compound; space group; theory; result; experiment
Sr2TiZrO6; I4/m; GGA-PBE; ΔE_f -3.20 eV/atom; -
SnSi4CGe4; R3m; PET-MAD-S 1.6 (machine-learned potential); compression modulus 80 GPa; -
ordered In0.125Ga0.875Se0.875S0.125; P3m1; PBE+D3(BJ); ΔE_f -0.57 eV/atom; -
SrSnO3; Cmcm; MACE-MPA-0 (machine-learned potential); volume 13.8 Å^3/atom; SrSnO3 (Pnma): volume 13.07 Å³/atom (diffraction)